Computed values

LDA (VWN) run on lutetium (space group P63/mmc) finished: density of states within about 0.2 eV of the Fermi level = 1.636 states/eV per atom, mean Fermi velocity = 3.115 10⁵ m/s
vdW-DF-cx run on KLiTe (space group P4/nmm) finished: volume = 29.8 Å³ per atom [measured: volume 30.12 Å³/atom (diffraction)]
WC run on α-calcium finished: volume = 39.5 Å³ per atom [measured: volume 43.93 Å³/atom (298 K, diffraction)]
PBEsol on HSE06 bands + SOC run on boron nitride (space group F-43m), (111) biaxial strain, ε = +0.5% finished: electron mobility at 300 K (mean over directions) = 1065 cm²/(V s), electron mobility at 300 K (in the strained plane, on average) = 1052 cm²/(V s), electron mobility at 300 K (normal to the strained plane) = 1090 cm²/(V s), hole mobility at 300 K (mean over directions) = 338.1 cm²/(V s), hole mobility at 300 K (in the strained plane, on average) = 266.7 cm²/(V s), hole mobility at 300 K (normal to the strained plane) = 480.9 cm²/(V s) [measured: BN (cubic, F-43m): hole mobility 500 cm²/(V s) (5e+18 carriers per cm³, Hall mobility, p-type); unstrained BN (cubic, F-43m): electron mobility 200 cm²/(V s) (300 K)]
LDA run on B2 ruthenium aluminide (remark: without LO-TO splitting) finished: highest zone-center phonon frequency = 327 cm⁻¹
PBEsol run on TiAgGa2 (space group P4/mmm) finished: elastic Debye temperature = 355.8 K
PET-OMAD-S (machine-learned potential) run on MgTi3B8 (space group P6/mmm) finished: volume = 8.6 Å³ per atom
revPBE run on delafossite copper aluminum oxide (space group R-3m) finished: calculated smallest direct gap = 2.596 eV
PBEsol run on Hf2Pd (space group I4/mmm), (001) biaxial strain, ε = +0.5% finished: strain normal to the (001) plane = -0.659 %
rSCAN run on PbTiSe3 (space group P4mm) (remark: doubtful: it includes the strain energy of another functional's geometry) finished: formation energy = -0.87 eV per atom
PBEsol run on chalcopyrite silver gallium telluride finished: volume = 29.8 Å³ per atom [measured: volume 29.51 Å³/atom (diffraction)]
PBEsol run on rutile germanium dioxide (space group P42/mnm), at a pressure of 12 GPa (remark: without LO-TO splitting) finished: highest zone-center phonon frequency = 878 cm⁻¹ [measured: GeO2 (rutile-type, P42/mnm) at ambient pressure: highest zone-centre phonon 873 cm⁻¹ (300 K, micro-Raman spectroscopy)]